Compound & Symmetry & Case & Functional & Remark & Result & experimental value \\
\hline
Ba2ScPaO6 & #225 & - & r2SCAN & - & density 6.85 g/cm³; energy above competing phases 5 meV/atom; cohesive energy 6.80 eV/atom & - \\
Sr7Al12ReO24Se2 & R3m & - & HSE06 & - & computed band gap 2.64 eV & - \\
Sc11Ga20WO48 & #1 & - & r2SCAN & - & net moment 0.04 μB/atom & - \\
cubic ruthenium tetraoxide & - & Cr_Ru & r2SCAN+rVV10, against HSE06's band edges & - & defect's donor level, below the conduction-band bottom 1.53 eV; defect's acceptor level, above the valence-band top 3.47 eV; defect's deepest level, from the nearer band edge 1.53 eV & - \\
Ca2Hf7O16 & #148 & - & HSE06 & - & energy of formation -3.57 eV/atom & - \\
ScGaO3 & #185 & - & HSE06 with spin-orbit coupling where it matters, at 300 K & - & density-of-states mass of the electrons in HSE06 0.43 mₑ & - \\
fergusonite erbium orthotantalate & #15 & - & r2SCAN & - & volume 12.0 Å³/atom & ErTaO4 (P2/c): volume = 12.17 Å³/atom (diffraction) \\
Zr31SiN32 & #221 & - & r2SCAN & - & density 7.16 g/cm³; energy above competing phases 73 meV/atom; cohesive energy 7.08 eV/atom; states at Fermi level 0.31 per eV per atom & - \\
InV2O5 & #63 & - & r2SCAN+U & the magnetic order is undecided & net moment 0.38 μB/atom & - \\
Mg3Hg12WS16 & #217 & (1 1 2)-oriented surface & r2SCAN+rVV10 & - & surface energy 0.31 J/m2 & - \\
Y8TiV7O32 & #82 & - & B3LYP & - & energy of formation -3.28 eV/atom & - \\
CsSm5Te8 & C2/m & - & HSE06 & 4f levels left out & computed band gap 1.52 eV & - \\
Li4SrCu2 & Cmmm & (010) surface & r2SCAN & - & work function 3.11 eV & - \\
DyFeB & #129 & - & r2SCAN+rVV10 & 4f moments left out; the magnetic order is undecided & net moment 0.55 μB/atom & - \\
Sc2MgO & R-3m & (10-11) surface & r2SCAN & - & surface energy 1.27 J/m2 & - \\
VSi23O48 & C2 & - & r2SCAN & - & energy of formation -2.99 eV/atom & - \\
ZrVO4 & #13 & - & HSE06 & - & energy of formation -3.08 eV/atom & - \\
Ruddlesden–Popper Ba3Zr2O7 & - & without spin polarization & r2SCAN+rVV10 & - & volume 15.9 Å³/atom & - \\
MnTaO4 & #2 & - & HSE06 & - & computed least direct gap 3.03 eV & - \\
Y2Ir6B & #225 & (3 3 1)-oriented surface & r2SCAN & - & work function 4.11 eV & - \\
rhombohedral Ba2BiSbO6 & - & (11-20)-oriented surface & r2SCAN+rVV10 & may be polar & surface energy 1.53 J/m2 & - \\
ordered Ta2Te0.5Se0.5 & #99 & - & r2SCAN+D4 & - & bulk modulus 69 GPa & - \\
PbCo15(CO3)16 & #148 & - & r2SCAN+U & - & shear modulus 55 GPa; Young's modulus 143 GPa & - \\
Zn2Sn2Sb3As & #5 & Ge_Sb & a hydrogen-like model (on r2SCAN+rVV10's band mass) & a hydrogen-like estimate & defect's acceptor level, above the valence-band top 0.02 eV; defect's deepest level, from the nearer band edge 0.02 eV & - \\
Sc2Fe3Ru & #194 & - & r2SCAN+rVV10 & - & volume 15.0 Å³/atom & - \\
Cs12YHg12Sb11Se36 & #8 & without spin polarization & HSEsol & - & density 5.97 g/cm³ & - \\
Ti32C16PN16 & #8 & without spin polarization & r2SCAN & - & energy of formation -1.39 eV/atom & - \\
CuHg2AlS4 & #82 & - & r2SCAN & - & shear modulus 24 GPa; Young's modulus 64 GPa & - \\
InSiS3 & #162 & - & r2SCAN+rVV10 & - & depth of the self-trapped hole's level 0.65 eV; hole self-trapping energy 0.09 eV & - \\
MgRuB & #180 & - & r2SCAN+rVV10 & - & density 5.64 g/cm³; energy above competing phases 328 meV/atom; cohesive energy 4.90 eV/atom; states at Fermi level 0.49 per eV per atom & - \\
ThHg3 & #194 & (30-31)-oriented surface & r2SCAN & - & surface energy 0.85 J/m2 & - \\
CoRuO4 & #65 & - & r2SCAN & - & volume 9.5 Å³/atom & - \\